As measured, C4F12O5Sb2 (C2/c) at ambient pressure has a volume of 14.76 Å³/atom (diffraction). Calculations on C4F12O5Sb2 in C2/c, no. 15 (at 2 GPa) with r2SCAN+D3(BJ) yield a volume of 12.3 Å³ per atom. Calculations on Y3MnAl3Si2 in P-62m, no. 189 with optPBE-vdW yield a volume of 19.4 Å³ per atom. With DFT-r2SCAN, we obtain for Hf3TiRh4Si4 in Pm, no. 6 a volume of 15.3 Å³ per atom. In the lab, Mn (I-43m) at ambient pressure shows a volume of 12.20 Å³/atom (diffraction). With MEAM (force field), we obtain for manganese (Mn) in Fm-3m, no. 225 (at 10 GPa) a volume of 11.7 Å³ per atom. Calculations on ZrTiW2C3 in Cm, no. 8 with PET-OMat-S (machine-learned potential) yield a volume of 12.2 Å³ per atom. As measured, unstrained InBi (P4/nmm) has a volume of 29.88 Å³/atom (diffraction). With MACE-MPA-0 (machine-learned potential), we obtain for indium bismuthide (InBi) in P4/nmm, no. 129 (+3% biaxial strain in the (100) plane) a volume of 32.8 Å³ per atom. With DFT-r2SCAN, we obtain for Zr4TiIn5 in P4/mmm a volume of 21.4 Å³ per atom. With DFT-PBEsol, we obtain for ordered Hf0.75Ti0.25O2 in Pmmm, no. 47 a volume of 10.3 Å³ per atom. Calculations on SrTe3 in P-421m, no. 113 with vdW-DF3-opt2 yield a volume of 32.0 Å³ per atom. Calculations on WMn2InB4 in Pmmm, no. 47 with DFT (LDA) (remark: doubtful) yield a volume of 9.5 Å³ per atom. Calculations on CClAs in I4mm, no. 107 with HSE06+D3 yield a volume of 37.0 Å³ per atom. Calculations on SnPb3SSe3 in I4mm, no. 107 with DFT-PBEsol yield a volume of 27.2 Å³ per atom. Experiment gives C14H12Cl6Si2 (P-1) at ambient pressure a volume of 13.78 Å³/atom (293 K, diffraction). Calculations on C14H12Cl6Si2 in P-1, no. 2 (at 0.5 GPa) with rVV10 yield a volume of 12.6 Å³ per atom. Calculations on AgBC4PN3 in R3m, no. 160 (-2.4% uniaxial strain along [11-20]) with DFT-PBEsol yield a volume of 19.8 Å³ per atom. Calculations on In4Bi3PS4 in Cm, no. 8 with PET-OMAD-S (machine-learned potential) yield a volume of 26.9 Å³ per atom. Calculations on LaCoPtSi2 in P4/nmm, no. 129 (spins ferromagnetic) with DFT-PBEsol yield a volume of 16.8 Å³ per atom. Calculations on Ag4Co3IrTe8 in R-3m, no. 166 (-2% biaxial strain in the (0001) plane) with DFT-HSE06 yield a volume of 25.0 Å³ per atom. With PET-OMAD-S (machine-learned potential), we obtain for Al7Sb5As2 in R3m, no. 160 (+1% biaxial strain in the (0001) plane) a volume of 27.7 Å³ per atom. With MACE-MPA-0 (machine-learned potential), we obtain for CuAgSb2N4 in I-4 a volume of 14.8 Å³ per atom. Measurements on SbNS2Cl6 (Immm) at ambient pressure find a volume of 26.22 Å³/atom (diffraction). Calculations on SbNS2Cl6 in Immm (at 2 GPa) with rev-vdW-DF2 yield a volume of 23.1 Å³ per atom. Measurements on Cu2HgGeS4 (I-42m) find a volume of 19.84 Å³/atom (diffraction). With MACE-MPA-0 (machine-learned potential), we obtain for Cu2HgGeS4 in Ama2 a volume of 20.8 Å³ per atom. In experiments on unstrained V3Sn (Pm-3n), the volume is 14.99 Å³/atom (diffraction). Calculations on A15 V3Sn in Pm-3n (-0.5% biaxial strain in the (111) plane) with CHGNet 0.3.0 (machine-learned potential) yield a volume of 15.3 Å³ per atom. With DFT-r2SCAN, we obtain for YSn2 in P6/mmm, no. 191 a volume of 26.9 Å³ per atom. Calculations on CaCu6As2 in P4/mmm, no. 123 with DFT-PBEsol yield a volume of 14.8 Å³ per atom. With DFT-HSE06, we obtain for CsNaGeF6 in P312, no. 149 a volume of 19.3 Å³ per atom. With DFT-PBEsol, we obtain for Hf2IrRhMn2Ga2 in P-4m2, no. 115 a volume of 14.6 Å³ per atom. With DFT (LDA), we obtain for WC-type ruthenium monoboride a volume of 9.7 Å³ per atom. With r2SCAN+D3(BJ), we obtain for niobium disulfide (NbS2) in P-6m2, no. 187 a volume of 19.2 Å³ per atom. With DFT-PBEsol, we obtain for Mn4FeAl2O in P-3m1, no. 164 a volume of 11.0 Å³ per atom. With DFT-PBEsol, we obtain for TlLuTe2 in P63/mmc, no. 194 a volume of 32.0 Å³ per atom. Calculations on MnAl2 in P4/mmm, no. 123 (spins parallel) with DFT-PBEsol yield a volume of 15.5 Å³ per atom. With DFT-r2SCAN, we obtain for Mg2HgZnSeTe3 in Pm a volume of 31.0 Å³ per atom.